{"formula": "CoAu₂Cu", "sg": "C2/m, No. 12", "case": "biaxial ε_∥ = -1%, (100) plane", "xc": "revPBE", "calculated E_gap [eV]": 0.0}
{"formula": "LaLuTa₂O₈", "sg": "P2, No. 3", "case": "using the YLuTa₂O₈ cell parameters", "xc": "DFT (PBEsol)", "hole conductivity effective mass (directional harmonic mean) [m_e]": 2.134}
{"formula": "HgCd2S2Se", "sg": "Imm2", "xc": "SevenNet-0+D3(BJ) (machine-learned potential)", "remark": "without LO-TO splitting", "highest optical phonon frequency at Γ [cm⁻¹]": 275}
{"formula": "Ga₂CS", "sg": "R3m, No. 160", "case": "+1% axial strain in the [0001] direction", "xc": "DFT (PBEsol)", "volume per atom [Å³ per atom]": 16}
{"formula": "KNaH4N2", "sg": "Pm", "case": "at 1.5 GPa", "xc": "DFT-LDA", "volume per atom [Å³ per atom]": 10}
{"formula": "ordered Al₂Hf₀.₅Ti₀.₅O₅", "sg": "Amm2, No. 38", "case": "biaxial ε_∥ = +2.4%, (001) plane", "xc": "LAK", "m_e* [m_e]": 3.83}
{"formula": "LiCrAsCl", "sg": "P3m1, No. 156", "xc": "PBEsol+U", "calculated E_gap [eV]": 0.0}
{"formula": "NbWSi4", "sg": "Amm2", "case": "+2.25% biaxial strain in the (010) plane, other dimensions held", "xc": "DFT (PBE)", "density of states within about 0.2 eV of the Fermi energy [states/eV per atom]": 0.624, "strain energy per atom [meV atom⁻¹]": 16.77, "average in-plane normal stress (+ tensile, − compressive) [GPa]": 7.901}
{"formula": "Nb₃P", "sg": "I4̄2m, No. 121", "xc": "DFT (PBE)", "remark": "doubtful: it includes the strain energy of another functional's geometry", "E_f [eV atom⁻¹]": -0.6}
{"formula": "Cu₃TeS₃Cl", "sg": "R3m, No. 160", "case": "biaxial ε_∥ = +0.8%, (0001) plane", "xc": "DFT (PBE)", "strain energy per atom [meV atom⁻¹]": 0.676, "average in-plane normal stress (+ tensile, − compressive) [GPa]": 0.766}
{"formula": "CaGa₄O₇", "sg": "C2/c, No. 15", "case": "-1% axial strain in the [001] direction", "xc": "HSE06@PBE", "calculated direct band gap [eV]": 4.137}
{"formula": "Fe", "sg": "I4/mmm", "lab value": "Fe (Im-3m): shear modulus = 81.2 GPa (polycrystal, 10 MHz pulse-echo), Young's modulus = 212 GPa (polycrystal, 293 K, flexural resonance), longitudinal speed of sound = 5.85 km/s (plate (bulk) velocity), transverse speed of sound = 3.22 km/s (soft iron); Fe (phase not stated): Debye temperature = 470 K (mostly from low-temperature calorimetry); Fe (α, Im-3m): Poisson's ratio = 0.28 (293 K)", "xc": "EAM (force field)", "remark": "doubtful", "modulus of rigidity (Hill average) [GPa]": 30.01, "VRH-averaged elastic modulus E [GPa]": 81.96, "VRH Poisson's ratio": 0.366, "isotropic aggregate V_P [km/s]": 4.273, "polycrystalline shear wave velocity [km/s]": 1.966, "θ_D^el [K]": 288.5}
{"formula": "InGaO₃", "sg": "R32, No. 155", "case": "under biaxial strain of -2.25% in the (101̄0) plane, other dimensions fixed", "lab value": "unstrained InGaO3 (β-Ga2O3 type, C2/m): band gap = 3.3 eV (approximate)", "xc": "HSE06@PBE", "calculated direct band gap [eV]": 3.382}
{"formula": "Ni₄MnGeO₈", "sg": "F4̄3m, No. 216", "xc": "PBE+U", "E_f [eV atom⁻¹]": -1.5}
{"formula": "KBS2", "sg": "R3m", "xc": "HSE06@PBE", "calculated E_gap [eV]": 1.2}
{"formula": "hexagonal-diamond Ge", "sg": "P6₃/mmc, No. 194", "case": "biaxial ε_∥ = -2.4%, (0001) plane", "lab value": "unstrained Ge (4-layer polytype, P63/mmc): highest zone-centre phonon = 299 cm⁻¹ (powder, Raman)", "xc": "GFN1-xTB (tight binding)", "remark": "without LO-TO splitting", "highest optical phonon frequency at Γ [cm⁻¹]": 250}
{"formula": "SnPbGe₂", "sg": "Pmm2, No. 25", "case": "biaxial ε_∥ = -2.4%, (100) plane", "xc": "DFT (PBEsol)", "remark": "without LO-TO splitting", "highest optical phonon frequency at Γ [cm⁻¹]": 222}
{"formula": "cubic PbZrO₃", "xc": "WC", "remark": "doubtful: it includes the strain energy of another functional's geometry", "ΔE relative to I4/m [meV atom⁻¹]": -26.07}
{"formula": "Hf₂N₂S", "sg": "P3̄m1, No. 164", "xc": "WC", "hole conductivity effective mass (directional harmonic mean) [m_e]": 0.409}
{"formula": "ordered Cd₀.₅Zn₀.₅S₀.₅Se₀.₅", "sg": "Pmm2, No. 25", "xc": "DFT (PBEsol)", "m_e* [m_e]": 0.10}
{"formula": "Ta₂NbC₃", "sg": "P3̄m1, No. 164", "case": "under an applied pressure of 3 GPa", "xc": "PET-MAD-S 1.6 (machine-learned potential)", "volume per atom [Å³ per atom]": 11}
{"formula": "MnZnTe2", "sg": "P-4m2", "xc": "DFT (PBEsol)", "largest local spin magnetic moment μ_spin [Bohr magnetons]": 3.981}
{"formula": "ordered Ta₀.₅Nb₀.₅ZrO₄", "sg": "P4̄m2, No. 115", "xc": "DFT (PBEsol)", "volume per atom [Å³ per atom]": 11}
{"formula": "ordered Ta₀.₅Nb₀.₅Bi", "sg": "C2, No. 5", "xc": "PET-OMat-S+D3(BJ) (machine-learned potential)", "E_f [eV atom⁻¹]": 0.5}
{"formula": "Ti₃Mo₃C₄Si₂", "sg": "P3m1, No. 156", "case": "biaxial ε_∥ = -0.8%, (0001) plane", "xc": "DFT (PBE)", "density of states within about 0.4 eV of the Fermi energy [states/eV per atom]": 0.495}
{"formula": "C15 HfNi2", "sg": "Fd-3m", "xc": "DFT (PBEsol)", "density of states within about 0.2 eV of the Fermi energy [states/eV per atom]": 0.642}
{"formula": "Er₂NiAs₂", "sg": "P6₃/mmc, No. 194", "xc": "DFT (PBE)", "volume per atom [Å³ per atom]": 20}
{"formula": "WGeSi", "sg": "Amm2, No. 38", "case": "uniaxial ε_[010] = +2%, ε_⊥ = 0", "xc": "LAK", "remark": "doubtful", "density of states within about 0.4 eV of the Fermi energy [states/eV per atom]": 0.120}
{"formula": "ordered Ti₀.₅Zr₀.₅O₂", "sg": "Cmmm, No. 65", "lab value": "Ti0.5Zr0.5O2 (alloy, Pbcn): highest zone-centre phonon = 799 cm⁻¹ (Raman spectroscopy)", "xc": "DFT (PBEsol)", "remark": "without LO-TO splitting", "highest optical phonon frequency at Γ [cm⁻¹]": 788}
{"formula": "LiMg7", "sg": "P-6m2", "case": "-0.5% biaxial strain in the (0001) plane", "xc": "DFT (PBEsol)", "density of states within about 0.2 eV of the Fermi energy [states/eV per atom]": 0.391, "strain energy per atom [meV atom⁻¹]": 0.313, "average in-plane normal stress (+ tensile, − compressive) [GPa]": -0.405}
{"formula": "Ga3AlO6", "sg": "Cm", "case": "+1.5% uniaxial strain along [001]", "xc": "GFN1-xTB (tight binding)", "volume per atom [Å³ per atom]": 11}
{"formula": "Ta2WMoP4", "sg": "Pmm2", "xc": "r2SCAN+rVV10", "density of states within about 0.2 eV of the Fermi energy [states/eV per atom]": 0.425}